| crystal | symmetry | system | experiment | theory | remark | result |
|---|---|---|---|---|---|---|
| MgZnCd2O4 | Amm2 | - | - | PBEsol+D3 | - | harmonic mean of the directional hole effective masses 0.388 mₑ |
| Cd₅STe₄ | Cm | - | - | GGA-PBE | - | harmonic mean of the directional hole effective masses 0.139 mₑ |
| CaBaZr₂O₆ | Amm2 | - | - | GGA-PBEsol | doubtful | harmonic mean of the directional hole effective masses 2.239 mₑ |
| Cs₂BrCl | Fm3̄m | - | - | PBE+D3(BJ) | doubtful | harmonic mean of the directional hole effective masses 1.302 mₑ |
| Cs5Rb6NaO12 | Pmm2 | - | - | WC | - | harmonic mean of the directional hole effective masses 3.963 mₑ |
| orthorhombic SiP₂ | Pbam | nanosheet, 2-layer | - | PBE+D3(BJ) | - | harmonic mean of the directional hole effective masses 1.051 mₑ |
| HfPtS₄ | P2/m | - | - | r²SCAN+rVV10 | doubtful: the cell's symmetry or starting geometry may have kept it from a lower structure | harmonic mean of the directional hole effective masses 0.657 mₑ |
| ZrSnS₄ | P2/m | nanosheet, 1L | - | rVV10 | doubtful: the gap is so narrow that the bands may be inverted | harmonic mean of the directional hole effective masses 0.345 mₑ |
| Hf₃SnZr₄S₁₆ | C2/m | - | - | PBE+D3(BJ) | - | harmonic mean of the directional hole effective masses 0.630 mₑ; HfZrS₄–SnZrS₄ mixing energy (P2/m endmembers as reference) 7.655 meV/atom |
| orthorhombic SnSe | Pnma | nanosheet, 2-layer | - | optB88-vdW | doubtful | harmonic mean of the directional hole effective masses 0.310 mₑ |
| AlIn₂Ga₅As₈ | Cm | - | - | r²SCAN | - | harmonic mean of the directional hole effective masses 0.121 mₑ; In₃Ga₅As₈–Al₃Ga₅As₈ mixing energy (Cm endmembers as reference) 5.514 meV/atom |
| HfPtSSe₃ | Cm | nanosheet, 2-layer | - | GGA-PBEsol | - | harmonic mean of the directional hole effective masses 0.393 mₑ |
| Cs₄BiNbBr₄Cl₈ | C2/m | - | - | r²SCAN | - | harmonic mean of the directional hole effective masses 1.854 mₑ; Cs₄BiNbBr₁₂–Cs₄BiNbCl₁₂ mixing energy (R3̄m endmembers as reference) 1.789 meV/atom |
| In₉Al₂GaSe₁₂ | P31m | - | - | PBE+D3(BJ) | - | harmonic mean of the directional hole effective masses 0.186 mₑ; In₃GaSe₄–In₃AlSe₄ mixing energy (P3m1 endmembers as reference) -1.595 meV/atom |
| HfTi₂SnO₈ | Imm2 | - | - | GGA-PBE | - | harmonic mean of the directional hole effective masses 2.133 mₑ; HfTi₃O₈–HfSn₃O₈ mixing energy (Immm endmembers as reference) 16.93 meV/atom |
| ScAlSb₂ | R3m | - | - | GGA-PBE | - | harmonic mean of the directional hole effective masses 0.368 mₑ; isotropic shear modulus μ (Hill approximation) 9.05 GPa; VRH Young's modulus 25.36 GPa; stiffness matrix element C11 60.40 GPa; stiffness matrix element C12 29.40 GPa |
| Lu₄MgHgS₈ | F4̄3m | - | - | PBE+D3(BJ) | - | harmonic mean of the directional hole effective masses 0.422 mₑ; Lu₂HgS₄–Lu₂MgS₄ mixing energy (Fd3̄m endmembers as reference) 0.655 meV/atom |
| ScIn₂AlN₄ | Cmmm | - | - | GGA-PBE | doubtful | harmonic mean of the directional hole effective masses 0.469 mₑ |
| As₂Se₃ | C2/m | nanosheet, 2-layer | - | PBE+D3(BJ) | - | harmonic mean of the directional hole effective masses 0.269 mₑ |
| YAlO₃ | R32 | - | - | RPBE | doubtful | harmonic mean of the directional hole effective masses 1.750 mₑ |
| CsYHgS₃ | Cmcm | - | - | vdW-DF-cx | - | harmonic mean of the directional hole effective masses 0.612 mₑ |
| Ag₅Cl₃Br₂ | Immm | - | - | GGA-PBEsol | doubtful | harmonic mean of the directional hole effective masses 0.584 mₑ |
| SiGe₅N₈ | R3̄m | - | - | PBEsol+D3 | - | harmonic mean of the directional hole effective masses 0.771 mₑ |
| TiSn₂S₆ | C2/m | nanosheet, 1L | - | DFT-LDA | - | harmonic mean of the directional hole effective masses 0.288 mₑ |
| 3R-MoS2 | R3m | - | MoS2 (2H, P63/mmc): hole mass 0.8 m_e (in the basal plane, 20 K, ARPES) | non-SCC DFTB+LJ (tight binding) | - | harmonic mean of the directional hole effective masses 0.650 mₑ |
| SnBiSbTe₄ | R3̄m | - | - | rVV10 | doubtful: the gap is so narrow that the bands may be inverted | harmonic mean of the directional hole effective masses 0.081 mₑ |
| Al₃InB₂P₂As₄ | C2 | - | - | PBE+D3(BJ) | - | harmonic mean of the directional hole effective masses 0.264 mₑ |
| MgZnGeO₄ | Imma | - | - | RPBE | doubtful | harmonic mean of the directional hole effective masses 2.646 mₑ |
| Al₅P₂As₃ | Imm2 | - | - | GGA-PBEsol | - | harmonic mean of the directional hole effective masses 0.281 mₑ |
| berndtite (SnS₂) | P3̄m1 | nanosheet, 2-layer | - | PBE+D3 | - | harmonic mean of the directional hole effective masses 0.432 mₑ |
| In2ScAlO6 | R3 | - | - | GGA-PBEsol | doubtful | harmonic mean of the directional hole effective masses 2.436 mₑ |
| WSeTe | P3̄m1 | nanosheet, 1L | - | GLLB-SC | - | harmonic mean of the directional hole effective masses 0.499 mₑ |